Computed values

YPd4AuAl2 (I4/mmm, tetragonal) | r²SCAN | bulk modulus 145 GPa
La3Lu4Th4 (I4/mmm) | r²SCAN | bulk modulus 41 GPa
SmIr2B (P6222, hexagonal) | GGA-PBE | bulk modulus 184 GPa
TaMoC (P21/c, monoclinic) | r²SCAN | bulk modulus 295 GPa
TlB3O5 (C2/c, monoclinic) | r²SCAN+rVV10 | bulk modulus 77 GPa
Ba3Zr3O6(BO3)2 (P-62m, hexagonal) | r²SCAN | bulk modulus 137 GPa
Hg2PO3F (Ibam, orthorhombic) | r²SCAN+rVV10 | bulk modulus 49 GPa
LaCoZn2 (Cmcm) | GGA-PBE | bulk modulus 72 GPa
Sc3Ni2In4 (P-6, hexagonal) | r²SCAN | bulk modulus 92 GPa
Li2VIO7 (P-1, triclinic) | r²SCAN+U | bulk modulus 73 GPa
NaErCl4 (P2/c, monoclinic) | GGA-PBE | bulk modulus 18 GPa
Ti2MoSi6 (C222) | r²SCAN | bulk modulus 172 GPa
ScRu2In (Fm-3m, cubic) | r²SCAN | bulk modulus 167 GPa
ErVB3 (P21/m, monoclinic) | GGA-PBE | bulk modulus 182 GPa
AgAuCd2 (Fm-3m, cubic) | r²SCAN | bulk modulus 99 GPa
monoclinic Li3InCl6 | r²SCAN+rVV10 | bulk modulus 25 GPa
EuCuSb (P63/mmc, hexagonal) | r²SCAN | bulk modulus 56 GPa
KY2CuS4 (Cmcm, orthorhombic) | r²SCAN+rVV10 | bulk modulus 61 GPa
MnFeO3(OH) (Pm, monoclinic) | r²SCAN+U | bulk modulus 182 GPa
scheelite-type BaWO4 | r²SCAN | bulk modulus 63 GPa; vs measured: bulk modulus 52 GPa (scheelite, 300 K, powder x-ray diffraction under pressure)
CsLuGeS4 (R-3) | r²SCAN+rVV10 | bulk modulus 30 GPa
NaVTeO6 (P3) | r²SCAN | bulk modulus 65 GPa
HfCu4Ga3 (P4/mmm, tetragonal) | r²SCAN | bulk modulus 130 GPa
W2N3 (I4/mmm) | GGA-PBE | bulk modulus 292 GPa
LaFeGe3 (I4mm, tetragonal) | r²SCAN | bulk modulus 85 GPa
ZrWCoB6 (Pmma) | r²SCAN | bulk modulus 283 GPa
TaO2Cl (Cmcm, orthorhombic) | r²SCAN+rVV10 | bulk modulus 67 GPa
Sc3SiC4 (Immm), no spin | r²SCAN | bulk modulus 189 GPa
CoBe3 (Pm-3m, cubic) | r²SCAN | bulk modulus 155 GPa
Lu2ReOs3 (P63/mmc), no spin | r²SCAN | bulk modulus 237 GPa
RbMgPO4 (R-3) | r²SCAN+rVV10 | bulk modulus 68 GPa
TbAgZn (Pnma) | GGA-PBE | bulk modulus 69 GPa